First-principles data

Compound & Space group & Functional & Remark & ΔE$_f$ [eV/atom] & experiment \\
\hline
SnCr$_2$O$_4$ & Ama2, no. 40 & PBE+U & - & -1.8 & - \\
EuPtSn & Pnma & PBE+U & - & -0.9 & - \\
PtSi (platinum silicide) & P2$_1$3, no. 198 & PBE & - & -0.5 & PtSi (Pnma): formation enthalpy = -120 kJ/mol (298.15 K) \\
Y$_5$AlN$_6$ & P$\bar{6}$m2, no. 187 & PET-MAD-S 1.6+D3(BJ) (machine-learned potential) & - & -1.7 & - \\
Au$_4$PbSiP$_2$Bi$_2$ & Amm2, no. 38 & PBEsol & - & 0.3 & - \\
LiBaTiNbO$_6$ & F$\bar{4}$3m, no. 216 & PBEsol & - & -2.9 & - \\
FeCoP & Amm2, no. 38 & RPBE & doubtful: it includes the strain energy of another functional's geometry & -0.4 & - \\
Mg$_3$CdO$_4$ & Cm, no. 8 & r2SCAN & doubtful: it includes the strain energy of another functional's geometry & -2.5 & - \\
Sr4ScNbS8 & C2/m & PBE & - & -1.7 & - \\
AsBrHg2 & #160 & PBEsol+D3(BJ) & doubtful: it includes the strain energy of another functional's geometry & -0.1 & - \\
BaGeCO & R3m, no. 160 & PBE & doubtful: it includes the strain energy of another functional's geometry & 0.3 & - \\
Sb$_2$AlP$_2$As & P3m1, no. 156 & optB88-vdW & doubtful: it relaxed to a cell whose proportions differ from the given one's by over 8% & 0.0 & - \\